Calculated properties

rev-vdW-DF2 run on fluorite-type PtSn2 [Fm-3m] finished: atomic volume = 24.0 Å³/atom; vs experimental value: volume = 22.25 Å³/atom (diffraction)